Computed values

Task: estimate the DFT-HSE06 result for CrGaF6 (R-3).
Answer: largest local spin magnetic moment μ_spin 2.857 Bohr magnetons

Task: estimate the MACE-MPA-0 (machine-learned potential) result for LaNa₂BiS₄ (P2/m, no. 10).
Answer: VRH shear modulus G 21.32 GPa, Hill-averaged Young's modulus 53.70 GPa, Hill-averaged Poisson ratio 0.260, longitudinal sound speed in the polycrystalline material 3.918 km s⁻¹, isotropic aggregate VS 2.232 km s⁻¹ and Debye temperature from elastic constants 251.5 K

Q: What does DFT-HSE06 give for Ba₂SrIn₃Sn₃H₃ (R3, no. 146)?
A: The a is 8.199 angstrom, the length of lattice vector c is 16.14 angstrom, the ρ_calc is 5.650 g/cm3 and the mean nearest-neighbor separation is 2.362 angstrom.

Q: What does DFT (LDA) give for Rb2LiRhF6 (Fm-3m)?
A: The theoretical smallest direct gap is 1.852 eV.

Task: estimate the DD-r²SCANH result for Ca₂BiNbO₆ (C2/m, no. 12) (-3% [010] uniaxial strain).
Answer: theoretical energy band gap 3.34 eV

Task: estimate the SG4 result for La₄AsSe₇ (P4̄m2, no. 115) (using the La₄AsTe₇ cell parameters).
Answer: density of states within about 0.4 eV of the Fermi energy 0.220 states/eV per atom

Q: What does DFT-HSE06 give for Ti2InTe4 (P2/m) (remark: doubtful)?
A: The density of states within about 0.2 eV of the Fermi energy is 0.491 states/eV per atom.

Task: estimate the DFT (LDA) result for WFeIr₂ (P4/mmm, no. 123) (using the NbFeIr₂ cell parameters).
Answer: density of states within about 0.2 eV of the Fermi energy 0.665 states/eV per atom, Fermi velocity averaged over the Fermi surface 3.994 10⁵ m/s and largest local spin magnetic moment μ_spin 0.000 Bohr magnetons

Task: estimate the r²SCAN+D4 result for phosphorus oxybromide (Pmn2₁, no. 31) (remark: doubtful).
Answer: hole effective mass (harmonic mean over directions) 2.280 mₑ

Task: estimate the DFT-r2SCAN result for TaRh (Pmma).
Answer: density of states within about 0.4 eV of the Fermi energy 0.776 states/eV per atom

Q: What does MACE-MPA-0 (machine-learned potential) give for VMnGaC (P6₃mc, no. 186)?
A: The ΔEf is -0.34 eV/atom.

Task: estimate the PET-OMat-S+D3(BJ) (machine-learned potential) result for ordered Hf₀.₇₅Zr₀.₂₅S₁.₇₅Se₀.₂₅ (P3m1, no. 156).
Answer: softest optical mode frequency at q = 0 (negative if unstable) 18.94 cm-1

Q: What does DFT-r2SCAN give for Li₃AsSSe₃ (Cm, no. 8)?
A: The CBM effective mass is 0.93 mₑ.

Q: What does HSE06+D3(BJ) give for C₂₃H₁₂F₃NO₆S₄ (P1̄, no. 2)?
A: The theoretical smallest direct gap is 1.775 eV.

Task: estimate the DFT (LDA) result for wurtzite gallium phosphide (P6₃mc, no. 186) (external pressure of 2 GPa) (remark: doubtful).
Answer: CBM effective mass 0.18 mₑ
In the lab, GaP (F-43m) shows an electron mass of 0.25 m_e (n-type, cyclotron mass, B along [100], pulsed-field cyclotron resonance).

Task: estimate the AM05 result for CrPt₃ (I4/mmm, no. 139) (uudd state).
Answer: density of states within about 0.4 eV of the Fermi energy 1.093 states/eV per atom, largest local spin magnetic moment μ_spin 2.264 Bohr magnetons and energy relative to the ferromagnetically initialized state -35.61 meV per Cr atom
As measured, CrPt3 (Pm-3m) has an ordered moment of 2.88 μB (for Cr, polarized neutron diffraction).

Q: What does DFT-PBEsol give for Sc₃Ni₂Ag₃ (P6̄2m, no. 189)?
A: The mean atomic volume is 16.8 Å³ per atom.

Task: estimate the DFT (LDA) result for CuCd₂GaS₄ (I4̄2m, no. 121).
Answer: theoretical smallest direct gap 0.503 eV

Q: What does RS-DDH give for SiNH₆F (R3m, no. 160)?
A: The theoretical energy band gap is 8.79 eV.

Q: What does DFT-PBEsol give for Ba₂InBi₅ (I4mm, no. 107) (-1.2% [110] uniaxial strain)?
A: The a is 7.056 angstrom, the length of lattice vector c is 10.36 angstrom, the ρ_calc is 9.237 g/cm3, the mean nearest-neighbor separation is 3.389 angstrom, the minimum first-shell coordination distance d_min of Ba is 3.529 angstrom and the longest center-to-vertex distance in the Ba coordination polyhedron is 3.622 angstrom.

Q: What does DFT-r2SCAN give for ordered SrSe₀.₈Te₀.₂ (I4/m, no. 87)?
A: The Debye temperature from elastic constants is 257.1 K.

Q: What does r²SCAN+D3(BJ) give for Zr2SnSSe5 (Cm) (+1.6% biaxial strain in the (001) plane)?
A: The longest center-to-vertex distance in the S coordination polyhedron is 2.692 angstrom and the ε⊥ (normal to the (001) plane) is -0.989 %.

Task: estimate the DFT-HSE06 result for NbRuCoAl (F-43m).
Answer: theoretical energy band gap 0.00 eV

Task: estimate the MS-B86bl result for Tl₂LiMnH₆ (P3̄m1, no. 164).
Answer: mean atomic volume 13.6 Å³ per atom